Calculated properties

When SrCa3Te2S2 (#65) (+0.75% (001) biaxial strain) is calculated with WC, the calculated lowest direct band-gap energy E_dir is 1.756 eV.
We ran HSE06 on InBi2O4Br (#123) and found that its calculated lowest direct band-gap energy E_dir is 3.131 eV.
We ran RS-DDH on HgPtCl6 (#12) (+3% [001] uniaxial strain) and found that its calculated lowest direct band-gap energy E_dir is 3.196 eV.
We ran r2SCANh on Ba2SeTe (#166) and found that its calculated lowest direct band-gap energy E_dir is 2.787 eV.
When GaAlNP (Pmn21) is calculated with MN12-SX, the calculated lowest direct band-gap energy E_dir is 0.569 eV.
When KTaO3 (#221) (shear strain of +2.4% between the [001] and [110] directions) is calculated with HSEsol, the calculated lowest direct band-gap energy E_dir is 4.097 eV, the strain energy E_s is 2.459 meV atom⁻¹ and the stress in shear is 2.643 GPa. Experimentally, unstrained KTaO3 (Pm-3m) has a smallest direct gap of 4.15 eV (295 K, spectroscopic ellipsometry).
We ran HSE06+D3(BJ) on Ga4Te3Se (#156) (at 3 GPa) and found that its calculated lowest direct band-gap energy E_dir is 1.027 eV.
We ran HSE06 on CdI2-type GeI2 (P-3m1) (-0.75% biaxial strain in the (0001) plane) and found that its calculated lowest direct band-gap energy E_dir is 2.637 eV. Measurements on unstrained GeI2 (P-3m1) find a band gap of 2.59 eV (optical measurement).